Computed values

monoclinic KB5O9H2 (P2_1/c, no. 14)
functional: hybrid DFT (HSE06)
calculated band gap: 8.0 eV

tetragonal Sn2Ni2La (I4/mmm, no. 139), nonmagnetic calculation
functional: DFT (r2SCAN)
formation energy: -0.5 eV/atom

hexagonal WScB4 (P6/mmm, no. 191)
functional: DFT (r2SCAN)
volume: 9 Å³/atom

orthorhombic ZrAs (zirconium monoarsenide) (Pnma, no. 62)
functional: DFT (PBE)
volume: 19 Å³/atom
observed: ZrAs (P63/mmc): volume = 20.16 Å³/atom (diffraction)

monoclinic Ga3Pt7 (C2/m, no. 12)
functional: DFT (PBE)
magnetic moment: 0.0 μB/atom

monoclinic Sr3N2Te (P2_1/c, no. 14)
functional: DFT (r2SCAN)
density: 4.65 g/cm³
energy above competing phases: 96 meV/atom
cohesive energy: 3.95 eV/atom
states at Fermi level: 0.04 per eV per atom

tetragonal AlPd2SrGe (I4mm, no. 107)
functional: DFT (r2SCAN)
magnetic moment: 0.0 μB/atom

cubic AlPd3 (Pm-3m, no. 221)
functional: DFT (r2SCAN)
density: 9.91 g/cm³
cohesive energy: 4.57 eV/atom
states at Fermi level: 0.74 per eV per atom

rhombohedral Ti4LuC5 (R-3m, no. 166)
functional: DFT (r2SCAN)
calculated band gap: 0.0 eV

CeNi2Sb2 (I4/mmm)
functional: DFT (r2SCAN)
magnetic moment: 0.0 μB/atom

YMnO3 (R3)
functional: r2SCAN+U
formation energy: -3.0 eV/atom

tetragonal V2P (divanadium phosphide) (P4/nmm, no. 129)
functional: DFT (PBE)
magnetic moment: 0.0 μB/atom

monoclinic PtBr2 (platinum(II) bromide) (C2/m, no. 12)
functional: hybrid DFT (HSE06)
calculated band gap: 1.9 eV

orthorhombic MnCrAs2 (Pmc2_1, no. 26)
functional: DFT (PBE)
largest atomic moment: 2.16 μB
magnetisation: 0.78 T
size of the spin polarisation at Fermi level: 40 %
lead of parallel spins over the best other order: 4 meV per magnetic atom

tetragonal V2TlNSe2 (P4/mmm, no. 123)
functional: DFT (r2SCAN)
magnetic moment: 0.0 μB/atom

cubic BiPt4Ca (F-43m, no. 216)
functional: DFT (r2SCAN)
magnetic moment: 0.0 μB/atom

tetragonal Li2MnSiO4 (lithium manganese silicate) (I-42m, no. 121)
functional: DFT (r2SCAN)
magnetic moment: 0.0 μB/atom

half-Heusler lithium zinc arsenide (F-43m, no. 216)
functional: DFT (r2SCAN)
electronic permittivity by r2SCAN: 10.35

trigonal Ni7Co2H (P-31m, no. 162)
functional: DFT (r2SCAN)
largest atomic moment: 2.00 μB
magnetisation: 1.01 T
size of the spin polarisation at Fermi level: 71 %
lead of parallel spins over the best other order: 24.6 meV per magnetic atom

orthorhombic FeTe (iron telluride) (Amm2, no. 38)
functional: r2SCAN+rVV10
volume: 21 Å³/atom
observed: FeTe (P63/mmc): volume = 17.67 Å³/atom (diffraction)

tetragonal Pd2Ru (P4/nmm, no. 129)
functional: DFT (PBE)
density: 11.75 g/cm³
energy above competing phases: 29 meV/atom
cohesive energy: 4.70 eV/atom
states at Fermi level: 1.13 per eV per atom

layered Li2MnO3 (C2/m)
functional: DFT (PBE)
density: 3.83 g/cm³
energy above competing phases: -58 meV/atom
cohesive energy: 4.75 eV/atom
observed: density = 3.9 g/cm³ (monoclinic)

rhombohedral TaTlCl6 (R-3, no. 148)
functional: DFT (PBE)
density: 3.66 g/cm³
energy above competing phases: 14 meV/atom
cohesive energy: 3.68 eV/atom

monoclinic Pb3Tl2Se4 (C2/m, no. 12)
functional: r2SCAN+rVV10
formation energy: -0.6 eV/atom

orthorhombic MnO (manganese(II) oxide) (Cmc2_1, no. 36)
functional: hybrid DFT (HSE06)
calculated band gap: 1.8 eV
observed: MnO (Fm-3m): band gap = 3.7 eV

orthorhombic Ta3LiB6 (Amm2, no. 38)
functional: DFT (PBE)
formation energy: 0.0 eV/atom

RbMn2CuSb2 (P4/nmm)
functional: DFT (r2SCAN)
formation energy: -0.3 eV/atom

orthorhombic SnSr3H2 (Cmcm, no. 63)
functional: hybrid DFT (HSE06)
calculated least direct gap: 0.57 eV

tetragonal EuAsO4 (europium arsenate) (I4_1/amd, no. 141)
functional: DFT (PBE)
volume: 14 Å³/atom
observed: volume = 13.62 Å³/atom (295 K, diffraction)

rhombohedral Nb2CaN2 (R-3m, no. 166), compare: mixture
functional: DFT (PBEsol)
volume in PBEsol: 13.35 Å³ per atom
formation energy in PBEsol: -1.079 eV per atom

triclinic NiVO(OH)4·H2O (P1, no. 1)
functional: DFT (PBEsol)
density: 3.59 g/cm³

monoclinic ordered MoTe1.4Se0.6 (Cm, no. 8)
functional: hybrid DFT (HSE06)
calculated band gap: 1.2 eV